First-principles data

In2AgCa3(110) slab in P4/mmm, 10.5 Å film | DFT (r2SCAN) | mean nearest-neighbour distance: 3.151 Å | separation of the film's two opposite outermost atomic planes: 8.600 Å | closest atom–atom distance: 3.005 Å
CdSnO2 in P21/m, (100) surface, 11.9 Å film | DFT (r2SCAN) | surface energy: 0.6 J m-2
AlNi6Ti5 in Immm | EAM (force field) (remark: doubtful: it relaxed to a cell whose proportions differ from the given one's by over 8%) | cell volume per atom: 14 A^3/atom
SrInP in P4/nmm | DFT (PBEsol) | calculated VBM–CBM gap: 0.0 eV
Sc5Si2Te2 in Cmce | PET-OMat-S (machine-learned potential) (remark: without LO-TO splitting) | highest-frequency Γ mode without LO–TO splitting: 307 cm-1
BiTa3K4O12 in Im-3m, neutral Ta-site vacancy, 40-atom cell, from the pure elements | SevenNet-0 (machine-learned potential) | formation energy E_f: 16.8 eV
InNiGe in F-43m, (110) surface, 10.4 Å film | hybrid DFT (HSE06) | work function φ: 4.5 eV
CrSeI in P21/m, Sb dopant on a Se site, 1 in 8 | hybrid DFT (HSE06) (remark: doubtful) | calculated largest energy gap near the Fermi level: 0.527 eV | calculated HOMO-LUMO energy gap ΔEHL: 0.488 eV | net spin magnetic moment per cell: 23 μ_B | maximum local spin moment: 3.308 μ_B
SnVS3Te in P3m1, neutral vanadium-site vacancy, 24-atom cell | r²SCAN+D3(BJ) | electronic density of states near the Fermi level (within about 0.4 eV): 0.282 states/eV per atom | spin polarization near EF: 58.33 % | net spin magnetic moment per cell: 2.487 μ_B | maximum local spin moment: 1.123 μ_B
Te2SeO7, Bi dopant on a Te site in a sheet, 1 in 8 | hybrid DFT (HSE06) | calculated largest energy gap near the Fermi level: 3.252 eV | calculated HOMO-LUMO energy gap ΔEHL: 1.194 eV | net spin magnetic moment per cell: 1 μ_B | maximum local spin moment: 0.168 μ_B
Nb4Sr4BaO15 in P3m1 | DFT (PBEsol) | mh* (harmonic average over directions): 1.423 m_e
ordered Hf0.5Zr0.5N in P-6m2, C dopant on a N site, 5.56% C | hybrid DFT (HSE06) | electronic density of states near the Fermi level (within about 0.4 eV): 0.205 states/eV per atom
Au5Ba in P6/mmm | DFT (PBEsol) | cell volume per atom: 22 A^3/atom; vs lab value: volume = 21.23 Å³/atom (diffraction)
Ga2MnV3C2 in P3m1, Ni dopant on a Mn site, 1 in 4 | SevenNet-0 (machine-learned potential) | substitution energy: 0.2 eV
HfPdCu in P4/mmm | hybrid DFT (HSE06) | cell volume per atom: 16 A^3/atom
lithia (Li2O) in Fm-3m, (110)-oriented surface, 8.1 Å film | vdW-DF3-opt1 | valence band maximum below the vacuum level: 5.1 eV
AlYCO(11-20) slab in R-3m, 5.2 Å film | hybrid DFT (HSE06) | calculated min. direct gap: 1.011 eV
Ag3SbF12 in P-1, neutral F-site vacancy (site 1 of 6), 32-atom cell | DFT (r2SCAN) | net spin magnetic moment per cell: 1 μ_B | maximum local spin moment: 0.496 μ_B
ordered Cd0.75Zn0.25S0.25Te0.5Se0.25 in Pm | hybrid DFT (HSE06) | average electron effective mass: 0.12 m_e
Ir4W3V in Imm2 | DFT (r2SCAN) | cell volume per atom: 15 A^3/atom
SrIr2In2 in I4/mmm, (100) surface, 9.0 Å film | DFT (PBEsol) | surface energy: 1.1 J m-2
CrTi2Zr2N5(110) slab in I4/mmm, 8.7 Å film | DFT (PBEsol) | magnetic moment per atom: 0.3 μB/atom
In3Al3P2As4 in C222, neutral As-on-Al antisite (next to 4 As), 24-atom cell, from the pure elements | hybrid DFT (HSE06) (remark: doubtful: it includes the strain energy of another functional's geometry) | formation energy E_f: 2.9 eV
W2NbGe2Si4(110) slab in I4mm, 9.2 Å film | SCAN+rVV10 | work function φ: 4.4 eV
Pd11SiIn4 in C2, far pair | DFT (r2SCAN) (remark: doubtful) | energy of the pair relative to the two isolated defects: -0.205 eV
Na2MnGeO4 in Pc, Sb substituting for Mn, 1 in 4 | DD-r²SCANH | calculated largest energy gap near the Fermi level: 2.379 eV | calculated HOMO-LUMO energy gap ΔEHL: 2.311 eV | net spin magnetic moment per cell: 16 μ_B | maximum local spin moment: 4.311 μ_B
MnCu14Zn in Amm2, neutral Cu vacancy (site 2 of 7), 48-atom cell, from the pure elements | MACE-MPA-0 (machine-learned potential) | formation energy E_f: 1.1 eV
Li2SiS3 in Cc | DFT (PBEsol) | cell volume per atom: 19 A^3/atom
GeAl2O4 in Ama2 | Hartree-Fock | calculated largest energy gap near the Fermi level: 12.05 eV | calculated HOMO-LUMO energy gap ΔEHL: 12.05 eV
Co4RhIr3(11-20) slab in R3m, 6.6 Å film | DFT (PBEsol) | surface energy: 2.8 J m-2
TiTaMoAl in P4mm, (110) surface, 4.6 Å film | DFT (r2SCAN) | calculated VBM–CBM gap: 0.0 eV
Au6GeBi2(10-10) slab in P-3m1, 10.1 Å film | hybrid DFT (HSE06) | calculated VBM–CBM gap: 0.0 eV